DFT results

According to PBEsol0, NbTaLi₂O₆ (R3) (-0.8% (0001) biaxial strain) has a calculated band gap of 5.75 eV. In the lab, unstrained TiBaO3 (P4mm) shows a band gap of 3.1 eV (powder, diffuse reflectance). According to HSE06, rhombohedral TiBaO₃ (R3m) (uniaxially strained by -1% along [0001]) has a calculated band gap of 3.89 eV. According to LDA, NiCoGe₄ (R3̄m) (uniaxially strained by -1% along [0001]) has a density of states within about 0.2 eV of the Fermi level of 0.316 states/eV per atom, an energy relative to the unstrained cell of 0.584 meV/atom and a uniaxial stress, positive in tension of -1.414 GPa. According to PBE, Fe₂ErAs₂ (P4/nmm) has a lattice constant a of 4.077 Å and a lattice constant c of 9.370 Å. In experiments on TiO2 (P42/mnm), the shear modulus is 115 GPa (rutile), the Young's modulus is 283 GPa (rutile, ceramic) and the Poisson's ratio is 0.29 (rutile). At the PBEsol level, rutile TiO₂ (P4₂/mnm) shows a shear modulus (Hill average) of 112.0 GPa, a Young's modulus (Hill average) of 288.8 GPa, an energy relative to the C2/m structure of 19.61 meV/atom and a Poisson's ratio (Hill average) of 0.289. At the r²SCAN level, cubic antiperovskite Li₃OCl (+0.75% (111) biaxial strain) shows a volume of 11.8 Å³/atom. At the PBEsol level, Ag₃Pt (Cmmm) shows a formation energy of 0.02 eV/atom. According to SevenNet-0 (machine-learned potential), In2PSb (P4/mmm) has a volume of 25.0 Å³/atom. According to PET-OMat-S (machine-learned potential), NiFe₂Mn (P4mm) has an elastic constant C44 of 139.4 GPa, a Poisson's ratio (Hill average) of 0.116, a longitudinal speed of sound in a polycrystal of 4.927 km/s, a transverse speed of sound in a polycrystal of 3.248 km/s and an elastic Debye temperature of 479.2 K. According to HSE06@PBE, InCaRbP₂ (P4̄m2) (+2.4% (001) biaxial strain) has a calculated band gap of 1.40 eV. At the PET-OMat-S (machine-learned potential) level, Hf₂Ca₂GeCl₅ (Immm) shows a formation energy of -1.61 eV/atom. At the r²SCAN level, MnNa₄N₂S (P4/mmm) (at 4.5 gigapascals) shows a change in volume of -6.408 %. When unstrained BN (F-43m) is measured, the volume is 5.91 Å³/atom (diffraction). According to r²SCAN, zinc-blende BN (-1% (001) biaxial strain) has a volume of 5.8 Å³/atom. According to PBE, a 2D sheet of Mo₂S₃Se (remark: doubtful) has a hole mass (harmonic mean over directions) of 0.611 m_e. According to PBEsol, Ge4N4OS (Cm) (-3% biaxial strain in the (001) plane) has a hole mass (harmonic mean over directions) of 2.275 m_e. According to PBE+U, Ti₂N₂O (I4/mmm) (remark: doubtful) has a mean electron effective mass of 0.34 m_e.